Simulation summary

| Compound | Symmetry | Case | Theory | Remark | Result | measured |
|---|---|---|---|---|---|---|
| NbSF2 | P4/mmm, tetragonal | - | PBE | - | density of states within about 0.4 eV of the Fermi level 0.493 states/eV per atom | - |
| Co2PtAl | Pmmm, orthorhombic | - | PBE | - | density of states within about 0.2 eV of the Fermi level 1.173 states/eV per atom; mean Fermi velocity 2.306 10⁵ m/s; spin polarisation near the Fermi level -66.23 %; largest spin moment on one atom 1.200 μB | - |
| (10-10) MoAl5 surface | P6_322, hexagonal | slab thickness = 12.8 Å | PBE | - | density of states within about 0.2 eV of the Fermi level 0.354 states/eV per atom | - |
| α-hexaboron monoxide | - | - | WC | doubtful: it includes the strain energy of another functional's geometry | energy of formation -0.72 eV/atom | - |
| ordered Mo0.5W0.5S2 | P-6m2, hexagonal | Re_Mo defect, 1-in-4 doping, with -1% equibiaxial strain parallel to (0001) | TASK | - | theoretical widest gap near the Fermi level 0.830 eV; theoretical gap between filled and empty levels 0.000 eV | undoped Mo0.5W0.5S2 (alloy, P63/mmc): band gap 1.4 eV (photoluminescence at ambient conditions) |
| (100) Na2MgCl4 surface | Pbam, orthorhombic | slab thickness = 17.2 Å | HSE06@PBE | - | theoretical band gap 5.23 eV | - |
| (010) SnGeSi4 surface | Imm2, orthorhombic | film thickness: 8.1 Å, termination: H | PW91 | - | ionization energy 4.54 eV | - |
| Sb2S2BrI | - | Se_I defect in a sheet, Se doping level: 25% | PBEsol | - | height between the outermost atoms 6.873 Å; mean distance from the doped site to its 2 nearest neighbours 2.709 Å; change in area per atom -0.473 % | - |
| rock-salt CsCl | Fm-3m | (110) surface, 9.7 Å film | HSE06 | - | ionization energy 6.47 eV | CsCl (Pm-3m): ionisation energy 7.71 eV (photoelectric threshold) |
| (110) HfTaB2 surface | P4/mmm, tetragonal | slab thickness = 9.3 Å | PBEsol | - | surface energy 2.45 J/m2 | - |
| (100) HgZn2SeTe2 surface | Imm2, orthorhombic | slab thickness = 4.3 Å | PBEsol | - | ionization energy 5.34 eV | - |
| CuNi2O4 | Fd-3m, cubic | Vac_Cu^× defect, vs. pure elements, 28 atoms/cell | PBEsol | doubtful | defect formation energy 1.36 eV | - |
| (11-20) TaSi2C2Sn surface | P3m1, trigonal | slab thickness = 6.2 Å | PBE | - | electron affinity 4.60 eV | - |
| (001) manganous sulfide surface | Fm-3m, cubic | slab thickness = 14.9 Å | PBEsol | not the ground state | mean distance to the nearest neighbour 2.445 Å; distance between the film's outermost nuclei 12.60 Å; shortest distance between two atoms 2.416 Å | - |
| LaNi2Ge2 | I4/mmm, tetragonal | Fe_Ni defect, 1/10 substitution | PBEsol | - | density of states within about 0.4 eV of the Fermi level 0.761 states/eV per atom; spin polarisation near the Fermi level -5.96 %; net spin moment of the cell 2.635 μB; largest spin moment on one atom 1.809 μB | - |
| fluorite-type PtSn2 | - | Sn_Pt^× defect, Sn-rich limit, 24-atom supercell | r2SCAN | doubtful | defect formation energy 2.06 eV | - |
| tetragonal bismuth(III) oxychloride | - | free-standing 2D crystal, number of layers: 3 | PBE+D3(BJ) | - | cleavage energy 0.44 J/m2 | - |
| (110) germanium-IV surface | - | film thickness: 4.9 Å, termination: H | PBEsol | - | electron affinity 3.44 eV | - |
| Sn5ZnO6 | Pmm2, orthorhombic | free-standing 2D crystal, 1 monolayer | vdW-DF | doubtful: it includes the strain energy of another functional's geometry | energy of formation -1.22 eV/atom | - |
| B2NP | R3m | Ge substituting for P, 1 in 7 | LDA | - | theoretical widest gap near the Fermi level 0.282 eV; theoretical gap between filled and empty levels 0.000 eV | - |
| (100) beta-gallium sesquioxide surface | C2/m, monoclinic | slab thickness = 17.7 Å | LDA | - | mean distance to the nearest neighbour 1.851 Å; distance between the film's outermost nuclei 15.89 Å; shortest distance between two atoms 1.815 Å | - |
| BiSbTe3 | R3m, rhombohedral | - | r2SCAN+rVV10 | - | theoretical smallest direct gap 0.486 eV | - |
| Ga2Al3P3As2 | Imm2 | (100) surface, 4.0 Å film | PET-MAD-S 1.6 (machine-learned potential) | - | surface energy 0.70 J/m2 | - |
| orthorhombic GeS | Pnma | sheet, 2 layers | HSE06@PBE | - | theoretical smallest direct gap 2.114 eV | bulk GeS (Pnma): smallest direct gap 1.6 eV (single crystal, room-temperature absorption) |
| yttrium indate | Pm, monoclinic | - | r2SCAN | - | volume 13.0 Å³/atom | YInO3 (P63cm): volume 13.86 Å³/atom (diffraction) |
| Zn4SO3 | P-43m | neutral Zn vacancy, 32-atom cell | PBE | - | mean outward shift of the defect site's first shell of neighbours 0.124 Å; largest shift of a host atom 0.415 Å | - |
| (001) yttrium(III) phosphide surface | Fm-3m, cubic | slab thickness = 11.2 Å | PBE+SOC | - | work function 3.96 eV | - |
| P-aurous bromide | - | - | PET-OMAD-S+D3(BJ) (machine-learned potential) | - | volume 24.5 Å³/atom | volume 28.02 Å³/atom (diffraction) |
| 4H-carborundum | - | P_C defect (site 1 of 2), 1-in-16 doping, with -1.6% equibiaxial strain parallel to (0001) | PBEsol | - | lattice constant a 3.030 Å; lattice constant c 10.30 Å; mean distance from the doped site to its 4 nearest neighbours 2.136 Å; change in volume per atom 1.783 % | - |
| (001) WGeSi surface | Cmcm, orthorhombic | slab thickness = 6.9 Å | PBEsol | - | density of states within about 0.2 eV of the Fermi level 0.665 states/eV per atom | - |
| MoNiP | P-62m | neutral P-on-Mo antisite, 27-atom cell | PBE | - | density of states within about 0.4 eV of the Fermi level 0.571 states/eV per atom | - |
| (111) bcc columbium surface | - | slab thickness = 7.6 Å | rev-vdW-DF2 | doubtful: it includes the strain energy of another functional's geometry | surface energy 2.67 J/m2 | Nb (Im-3m): mean surface energy 2.1 J/m² (high temperature, printed temperature unit doubtful) |